Simulation summary

layered hexagonal (held flat) GaN with Y on 33.3% of the cation sites, clamped to the wurtzite phase's (0001) plane at 0% biaxial strain, one quasi-random Ga32Y16N48 cell | PBEsol (remark: not checked against measurements) | cell length a 3.397 Å | c-axis length 5.147 Å
AlN (wurtzite), La content 25% of all cation sites, La in alternate (0001) layers only, relaxed lattice, Al36La12N48 simulation cell | PBEsol (remark: not checked against measurements) | cell length a 3.310 Å | c-axis length 5.370 Å
β′-AuZn | r2SCAN (remark: the lattice has imaginary phonons at 295 K in one or more functionals) | cell length a 3.149 Å [experimental value: a = 3.19 Å (diffraction)]
polar orthorhombic (Pca21) Hf0.5Zr0.5O2 with Y on 6.25% of the cation sites and F on 3.12% of the anion sites, stress-free, one quasi-random Hf15Zr15Y2O62F2 cell | LDA (remark: not checked against measurements) | cell length a 5.213 Å | lattice constant b 5.014 Å | c-axis length 5.039 Å
w-AlN:In with In at 33.3% of cation sites, (0001)-oriented film at 0% biaxial strain, single Al32In16N48 special quasirandom structure | r²SCAN+rVV10 (remark: not checked against measurements) | cell length a 3.242 Å | c-axis length 5.225 Å
w-GaN:Gd with Gd at 8.33% of cation sites, (0001)-oriented film at +2% biaxial strain, single Ga44Gd4N48 special quasirandom structure | PBEsol (remark: not checked against measurements) | cell length a 3.304 Å | c-axis length 5.161 Å
layered hexagonal (held flat) GaN with Hf on 18.8% of the cation sites and compensating vacancies on 6.25% of the cation sites, stress-free, one quasi-random Ga36Hf9N48 cell | PBEsol (remark: not checked against measurements) | cell length a 3.393 Å | c-axis length 4.641 Å
polar orthorhombic (Pca21) ZrO2 with Ca on 3.12% of the cation sites and compensating vacancies on 1.56% of the O sites, (111)-oriented film at +2% biaxial strain, single Zr31CaO63 special quasirandom structure | r²SCAN+rVV10 (remark: not checked against measurements) | cell length a 5.317 Å | lattice constant b 5.107 Å | c-axis length 5.132 Å
perovskite polymorph of SrTiO3, (111) film clamped to the lattice of SrMoO3, space group P1, pseudocubic axes a ≤ b ≤ c | LDA (remark: not checked against measurements; functionals give different space groups) | a-axis length 3.882 Å | lattice parameter b 3.882 Å | cell length c 3.884 Å | volume per f.u. 58.50 Å^3 | average M–X–M angle between connected octahedra 169.8 deg | largest absolute difference between a cell angle and 90° 1.1 deg
wz-ZnS, at the equilibrium lattice parameters | HSE06 | cell length a 3.834 Å | c-axis length 6.279 Å
rutile TiO2 with 2 Y_Ti and 1 V_O per 8-f.u. cell, lowest-energy config. found, fully strained (101) epi film on SnO2, SG P1, ideal rutile a, b, c axes | PBEsol (remark: not checked against measurements) | a-axis length 4.793 Å | lattice parameter b 4.779 Å | cell length c 3.120 Å | volume per f.u. 35.52 Å^3 | largest absolute difference between a cell angle and 90° 6.3 deg
rutile TiO2 with 2 Sc for Ti and 2 Cl for O in 8 formula units, lowest arrangement found, stress-free, space group Imma, the ideal rutile cell's axes a ≤ b | PBEsol (remark: not checked against measurements; its symmetry isn't settled) | a-axis length 4.798 Å | lattice parameter b 4.798 Å | cell length c 3.077 Å | volume per f.u. 35.19 Å^3 | largest absolute difference between a cell angle and 90° 6.4 deg